{"formula": "Cd6S5Te", "sg": "P3m1", "xc": "PBEsol", "remark": "doubtful", "VRH shear modulus G [GPa]": 12.86, "Hill-averaged Young's modulus [GPa]": 35.90, "elastic constant C11 [GPa]": 73.31, "elastic constant C12 [GPa]": 55.52, "elastic constant C13 [GPa]": 41.86, "elastic constant C33 [GPa]": 90.62}
{"formula": "PbGeCSi(11-20) slab", "sg": "P3m1", "case": "5.7 Å film", "xc": "MACE-MPA-0 (machine-learned potential)", "specific surface energy [J m-2]": 0.7}
{"formula": "HfZr4O10", "sg": "I4/mmm", "case": "Y substituting for Zr (site 1 of 2), 12.5% Y", "xc": "PBE", "calculated largest spacing between adjacent energy levels near the Fermi level [eV]": 3.341, "calculated E_LUMO − E_HOMO [eV]": 0.000}
{"formula": "germanium disulfide(10-10) slab", "sg": "P3221", "case": "11.5 Å film", "xc": "MACE-MPA-0+D3(BJ) (machine-learned potential)", "specific surface energy [J m-2]": 0.2}
{"formula": "PdCuSn2", "sg": "R3", "xc": "WC", "average DOS within approximately ±0.4 eV of the Fermi level [states/eV per atom]": 0.394}
{"formula": "ThSiO4", "sg": "I41/amd", "xc": "r²SCAN", "calculated smallest direct gap [eV]": 5.685}
{"formula": "WSeTe", "sg": "P-6m2", "case": "neutral Te-on-Se antisite, under -0.5% of biaxial strain in the (0001) plane, 24-atom cell, from the pure elements", "xc": "LDA", "remark": "doubtful: it includes the strain energy of another functional's geometry", "formation enthalpy [eV]": 0.7}
{"formula": "TlTi5Se8", "sg": "C2/m", "case": "neutral thallium self-interstitial (Tl_{i}), 28-atom cell, from the pure elements", "xc": "r²SCAN", "remark": "doubtful: it includes the strain energy of another functional's geometry", "formation enthalpy [eV]": 1.6}
{"formula": "BaSrH3NO6", "sg": "P-6", "xc": "rSCAN", "remark": "doubtful", "orientationally averaged effective hole mass (harmonic average) [m₀]": 3.917}
{"formula": "Sb4Se3SI4", "sg": "Pm", "xc": "PBE+D3(BJ)", "calculated bandgap [eV]": 1.3}
{"formula": "AlVSe4", "sg": "C2", "xc": "PBEsol", "unit cell dimension a [Å]": 7.723, "b-axis lattice constant [Å]": 10.13, "c lattice constant [Å]": 5.461, "theoretical density [g/cm^3]": 4.328, "avg. NN distance rNN [Å]": 2.299, "mean bond length at the Al site for 4-fold coordination [Å]": 2.407}
{"formula": "magnesium metasilicate", "sg": "C2/m", "xc": "rigid-ion Morse (force field)", "average volume per atom [Å^3/atom]": 10, "experimental value": "MgSiO3 (Pbca): volume = 10.41 Å³/atom (diffraction)"}
{"formula": "NaSbSeTe(11-20) slab", "sg": "R3m", "case": "6.3 Å film", "xc": "PBE+D3(BJ)", "ionisation energy [eV]": 4.6}
{"formula": "InGaAl2S6", "sg": "Cm", "xc": "PBEsol", "average volume per atom [Å^3/atom]": 20}
{"formula": "TiTaSi2", "sg": "P-6m2", "case": "(11-20) surface, 7.3 Å film", "xc": "PBEsol", "average DOS within approximately ±0.2 eV of the Fermi level [states/eV per atom]": 0.774}
{"formula": "ordered Ta0.5Nb0.5C(11-20) slab", "sg": "P-6m2", "case": "3.7 Å film", "xc": "r²SCAN", "specific surface energy [J m-2]": 2.3}
{"formula": "In2Ga2ScAlN6", "sg": "P1", "xc": "r²SCAN", "remark": "doubtful: it includes the strain energy of another functional's geometry", "heat of formation [eV atom⁻¹]": -0.8}
{"formula": "zinc telluride", "sg": "R3m", "case": "chlorine atom occupying a tellurium lattice site (ClTe), under +2% of biaxial strain in the (111) plane, 25% Cl", "xc": "PBE", "remark": "doubtful", "total magnetic moment per cell [Bohr magnetons]": 0.289, "largest single-site spin moment (m_max) [Bohr magnetons]": 0.028}
{"formula": "HfTiSe2Te2", "sg": "P2/m", "xc": "PBE+D3(BJ)", "average interlayer distance d [Å]": 6.305}
{"formula": "YCoNi4", "sg": "Cmmm", "xc": "PBEsol", "average DOS within approximately ±0.4 eV of the Fermi level [states/eV per atom]": 1.124, "spin polarisation in the vicinity of the Fermi level [%]": -49.96, "largest single-site spin moment (m_max) [Bohr magnetons]": 1.492, "mixing enthalpy with respect to P6/mmm YNi5 and P6/mmm YCo5 [meV per atom]": 10.16}
{"formula": "SnGe", "sg": "R-3m", "xc": "PBE", "remark": "doubtful", "average DOS within approximately ±0.2 eV of the Fermi level [states/eV per atom]": 0.058}
{"formula": "HfMoN2", "sg": "P-6", "xc": "MACE-MPA-0 (machine-learned potential)", "elastic constant C44 [GPa]": 79.48, "largest normal-mode wavenumber at the simulation cell's Brillouin-zone center [1/cm]": 515.3, "Poisson's ratio from the Hill-averaged bulk and shear moduli": 0.388, "longitudinal wave velocity of the polycrystalline aggregate [km s⁻¹]": 5.506, "polycrystalline shear wave velocity [km s⁻¹]": 2.353, "θD from elastic constants [K]": 350.1}
{"formula": "Te2GeO6", "sg": "P21/c", "case": "chlorine atom occupying an oxygen lattice site (ClO) (site 2 of 3), 1 in 24", "xc": "PBE+D3(BJ)", "remark": "doubtful: it includes the strain energy of another functional's geometry", "substitutional energy [eV]": 1.6}
{"formula": "Au7Cu", "sg": "C2/m", "case": "neutral O interstitial, 24-atom cell", "xc": "PBE", "largest displacement magnitude among host-lattice atoms [Å]": 0.420}